| Crystal | Symmetry | Case | Theory | Remark | Result | observed |
|---|---|---|---|---|---|---|
| Ca2W3O8 | Cm | - | phonons at Γ and the response to a field (r²SCAN+U) | - | static dielectric constant used in AMSET 13.2; effective energy of the polar optical phonons 66 meV | - |
| chalcopyrite CuAlS2 | I-42d | - | HSE06+D3 | - | volume per atom 17.9 A^3/atom | volume 18.38 Å³/atom (diffraction) |
| NbMo3 | Fm-3m | - | r²SCAN+rVV10 | - | K0 254 GPa | - |
| β′-NbRu | - | - | r²SCAN | - | root-mean-square band velocity at EF 4.78 10⁵ m/s; plasma frequency along the a axis 6.31 eV; intraband plasma frequency for b-axis polarisation 6.31 eV; ωp,c 7.10 eV | - |
| Mg2Te3O8 | C2/c | - | r²SCAN | - | volume per atom 14.6 A^3/atom | - |
| Li4BiFeTe2O12 | P1 | - | HSE06 | - | calculated energy gap 2.39 eV | - |
| V3SCl7 | P3m1 | (01-12) surface | r²SCAN+rVV10 | may be polar | specific surface energy 0.34 J m-2 | - |
| Ra3Sr3Sb2N2 | P63/mmc | - | r²SCAN+rVV10 | - | volume per atom 31.4 A^3/atom | - |
| Sc2MoO6 | P42/mnm | - | r²SCAN | - | ε∞ 5.66; lowest optical phonon frequency at Γ 42 cm-1; maximum zone-center phonon frequency with LO-TO splitting 831 cm-1; mean wavenumber of the polar vibrational modes 87 cm-1; smallest principal static dielectric constant 43.3 | - |
| PbPdBr6 | C2/c | (1 1 -1) facet | r²SCAN | - | specific surface energy 0.13 J m-2 | - |
| Pt2Se3 | C2/m | - | r²SCAN | - | volume per atom 21.5 A^3/atom | - |
| Ga4SbAs3 | P-43m | - | r²SCAN+rVV10 | - | LTC in the direction of easiest heat flow at 300 K from the phonon Boltzmann equation at the r2SCAN level 28.70 W/mK | - |
| Y4SbSe3 | I4/mmm | - | GGA-PBEsol | - | heat of formation -1.69 eV/atom | - |
| SrGa2As2 | P2/m | - | r²SCAN | - | lattice thermal conductivity κa at 300 K from r2SCAN BTE calculations 4.35 W/mK; b-axis lattice thermal conductivity at 300 K from the Boltzmann transport equation with r2SCAN 5.78 W/mK; lattice thermal conductivity along the c axis at 300 K (BTE, r2SCAN) 3.88 W/mK; mean free path above which phonons carry half of the heat at 300 K (Boltzmann transport, r²SCAN) 36.3 nm; isotope-pure κph at T = 300 K, averaged over directions (BTE, r2SCAN) 4.73 W/mK; four-phonon contribution to the total scattering rate of heat-carrying phonons at 300 K (BTE, r2SCAN) 5.2 % | - |
| V5Ge3 | P63/mcm | - | Meep, on r²SCAN+rVV10 | - | contrast of the reticle's dense line/space pattern 96.0 %; mask-induced best-focus difference between two pitches 5.1 nm | - |
| Ca3Au2Zn2P4 | P-3m1 | - | r²SCAN | - | calculated energy gap 0.00 eV | - |
| ErAG (Er3Al5O12) | - | - | an estimate of Ce³⁺'s light (r²SCAN+U ΔSCF and a learned potential's force constants, scaled to measurement) | - | estimated Ce³⁺ 5d–4f photoluminescence (PL) energy 2.45 eV | - |
| HfWSi | Pnma | - | r²SCAN | - | G 119 GPa; tensile modulus 301 GPa | - |
| SrCrO4 | I41/a | - | Boltzmann equation in r²SCAN | - | r2SCAN BTE coherent share of κ_lat at 300 K 11.66 %; r2SCAN anisotropy ratio (max/min) of the lattice thermal conductivity κL at 300 K 1.37; smallest principal value of the lattice thermal conductivity tensor at 300 K calculated with the r²SCAN functional 2.13 W/mK; mean relative phonon linewidth at 300 K (r2SCAN) 2.6 %; Tr(κL)/3 at 300 K from DFT (r2SCAN) and the Boltzmann transport equation 2.65 W/mK | - |
| CaAuIn | Pnma | - | r²SCAN | - | K0 65 GPa | - |
| sillimanite (Al2SiO5) | - | - | r²SCAN | - | r2SCAN electronic dielectric constant 2.74 | - |
| MgSb4Te7 | P-3m1 | - | HSE06 | - | calculated direct gap Eg^dir 0.57 eV | - |
| CdZnSb2 | P212121 | - | r²SCAN | - | heat of formation -0.07 eV/atom | - |
| RuSn | P213 | (2 1 0) facet | r²SCAN | - | specific surface energy 1.44 J m-2 | - |
| KPtIn6 | P4/mmm | - | r²SCAN | - | magnetic moment 0.00 Bohr magnetons per atom | - |
| Sc7Ir2Te2 | Imm2 | (0 1 0) facet | r²SCAN | - | electron work function 3.88 eV | - |
| Cu2CdSiTeSe3 | Cm | - | r²SCAN | - | crystal density 5.53 g/cm3; decomposition energy ΔEd (compound minus competing phases) 21 meV/atom; cohesive energy per atom 3.32 eV/atom | - |
| Ti3Os2Zn | P4/mmm | - | the Boltzmann equation for a metal (r²SCAN, scaled by Ziman's formula, with PBEsol's spin-orbit correction) | - | phonon-limited resistivity at 77 K from the Ziman formula (r2SCAN, including any spin-orbit correction) 1.91 μΩ cm | - |
| Pb3(BO3)2 | P-1 | - | r²SCAN | - | magnetic moment 0.00 Bohr magnetons per atom | - |
| columbite CdTa2O6 | - | - | HSE06 | - | κph at 300 K along the most thermally conductive direction, from the BTE at the HSE06 level 4.51 W/mK | - |
| SiSe | Cmc21 | (0 1 0) facet | r²SCAN+rVV10 | - | ionization energy 4.96 eV | - |
| MgZrBi | P4/nmm | - | r²SCAN, with independent particles | - | film k at 193 nm 2.39; 193 nm refractive index (RI) of the film 0.93; film thickness required to reach an optical density of 3 at 193 nm 47 nm | - |